Calculated properties

r2SCAN meta-GGA run on monoclinic Hf3C2N (#12), ε_biax = +2.25% in the (010) plane finished: volume = 12.6 Å³ per atom
r2SCAN meta-GGA run on tetragonal LiCuH2 (#123) finished: volume = 7.9 Å³ per atom
DFT (PBE) run on tetragonal ordered Ti0.5Hf0.5C (#123) finished: density = 9.060 g/cm³, mean distance to the nearest neighbour = 2.250 Å, lattice constant a = 3.193 Å, lattice constant c = 4.500 Å, mean distance from the Hf site to its 6 nearest neighbours = 2.255 Å
rVV10 run on hexagonal NbAs (#186) finished: mean Fermi velocity = 1.793 10⁵ m/s
DFT (PBE) run on tetragonal ordered Cd0.5Hg0.5Te (#115) (remark: without LO-TO splitting) finished: highest zone-center phonon frequency = 143 cm⁻¹
DFT (PBEsol) run on Co2GeSi (P21), -2.4% biaxial strain in the (100) plane finished: volume = 11.0 Å³ per atom
GFN1-xTB (tight binding) run on cubic ordered Sn0.125Si0.375Ge0.5 (#215), ε_biax = -0.75% in the (111) plane (remark: doubtful: the gap is so narrow that the bands may be crossed or inverted) finished: computed band gap = 0.05 eV
DFT-LDA run on ZrMoS4 (P-6m2) finished: volume = 18.7 Å³ per atom
DFT (PBE) run on cubic Li2S (#225), in the Li2Se lattice finished: lowest optical phonon at the zone centre (negative if imaginary) = 228.6 cm⁻¹
DFT (PBEsol) run on orthorhombic TiSiO4 (#65) (remark: doubtful) finished: mean electronic relative permittivity = 5.744
DFT (PBE) run on tetragonal Li2CdSiS4 (#82), under uniaxial strain of -2% in the [001] direction finished: energy relative to the unstrained cell = 0.739 meV/atom, uniaxial stress, positive in tension = -0.539 GPa
Buckingham (force field) run on anatase TiO2 (I41/amd), +1.5% biaxial strain in the (001) plane finished: volume = 11.5 Å³ per atom [observed: unstrained TiO2 (I41/amd): volume = 11.37 Å³/atom (298 K, diffraction)]
DFT-LDA run on hexagonal ordered AlSe0.5S0.5 (#187) finished: mean electron effective mass = 0.67 electron masses
GFN1-xTB (tight binding) run on rhombohedral ordered Sn0.125Ge0.125Si0.75 (#160), 3 GPa finished: volume = 22.5 Å³ per atom
DFT (PBE) run on trigonal PbCd2ZnSe4 (#156), 6 GPa finished: lattice constant a = 4.103 Å, lattice constant c = 14.81 Å, density = 6.253 g/cm³, mean distance to the nearest neighbour = 2.555 Å, shortest distance from Zn to its first shell of neighbours = 2.434 Å, longest distance from Zn to its first shell of neighbours = 2.452 Å
Stillinger-Weber (force field) run on monoclinic ordered ZnS0.5Se0.5 (#8), ε_biax = +1% in the (100) plane finished: volume = 21.7 Å³ per atom
DFT (PBE) run on tetragonal RbCuMnN2 (#115) finished: volume = 16.7 Å³ per atom
DFT (PBEsol) run on tetragonal ordered Hf0.75Zr0.25O2 (#121), under uniaxial strain of +3% in the [001] direction finished: computed smallest direct gap = 4.495 eV
DFT-LDA run on rhombohedral ordered In0.75Ga0.25P (#160), ε_biax = -2.4% in the (0001) plane finished: computed band gap = 0.45 eV [observed: In0.75Ga0.25P (P63mc): band gap = 1.6 eV (nanostructure, 10 K, photoluminescence assigned to band-to-band emission)]
r2SCAN meta-GGA run on rhombohedral InAlPAs (#160), ε_biax = +3% in the (0001) plane finished: volume = 25.3 Å³ per atom
Tersoff (force field) run on 2H-Si0.5Ge0.5, (0001) plane strained biaxially by -2.4%, remaining dimensions unchanged finished: lowest optical phonon at the zone centre (negative if imaginary) = 130.3 cm⁻¹
DFT (PBEsol) run on tetragonal Hf2Au (#139), ε_biax = -0.75% in the (001) plane finished: lowest optical phonon at the zone centre (negative if imaginary) = 88.02 cm⁻¹
PET-OMAD-S (machine-learned potential) run on TiSn5N8 (F-43m) finished: lowest optical phonon at the zone centre (negative if imaginary) = 98.59 cm⁻¹
RPBE run on BaSrNb2O6 (P4/mmm), on the lattice of BaSrPb2O6 finished: density of states within about 0.2 eV of the Fermi level = 0.304 states/eV per atom
DFT (PBE) run on NaCl-type HfC finished: density of states within about 0.2 eV of the Fermi level = 0.140 states/eV per atom, shear modulus (Hill average) = 182.4 GPa, Young's modulus (Hill average) = 436.2 GPa, elastic constant C11 = 508.0 GPa, elastic constant C12 = 104.7 GPa, elastic constant C44 = 170.5 GPa [observed: shear modulus = 195 GPa (room-temperature experiment of Brown et al. 1966), Young's modulus = 428 GPa (nanoindentation), C11 = 500 GPa, C12 = 114 GPa (B1 NaCl, 298 K), C44 = 180 GPa (B1 NaCl, 298 K)]
PET-OMat-S (machine-learned potential) run on cubic ordered K2Se0.25S0.75 (#221) finished: shear modulus (Hill average) = 8.49 GPa, Young's modulus (Hill average) = 21.73 GPa, elastic constant C11 = 30.46 GPa, elastic constant C12 = 9.54 GPa, elastic constant C44 = 7.38 GPa, Poisson's ratio (Hill average) = 0.281
non-SCC DFTB (tight binding) run on SiO2 (Fd-3m), -1% biaxial strain in the (111) plane finished: volume = 16.0 Å³ per atom [observed: unstrained SiO2 (Fd-3m): volume = 15.04 Å³/atom (diffraction)]
DFT (PBEsol) run on GdScO3 (P3m1) finished: lattice constant a = 3.553 Å, lattice constant c = 5.690 Å, density = 6.678 g/cm³, mean distance to the nearest neighbour = 2.159 Å [observed: GdScO3 (perovskite, Pnma): density = 6.638 g/cm³ (from unit-cell volume)]
HSE06 hybrid DFT run on YPtSb (F-43m), +2% biaxial strain in the (001) plane finished: computed band gap = 0.69 eV [observed: unstrained YPtSb (F-43m): band gap = 0.16 eV (high-temperature resistivity)]
r2SCAN meta-GGA run on tetragonal CsAgO (#139) finished: hole mass (harmonic mean over directions) = 2.708 m_e
DFT (PBEsol) run on Mg2Zn3O5 (Imm2), -3% biaxial strain in the (010) plane finished: computed band gap = 1.35 eV [observed: Zn0.6Mg0.4O (alloy, wurtzite, P63mc): optical gap = 4.35 eV (film, 298 K, approximate, excitonic absorption edge, barrier layers, optical transmittance)]
PET-MAD-S 1.6 (machine-learned potential) run on orthorhombic TiTaNbN3 (#44) finished: formation energy = -1.42 eV per atom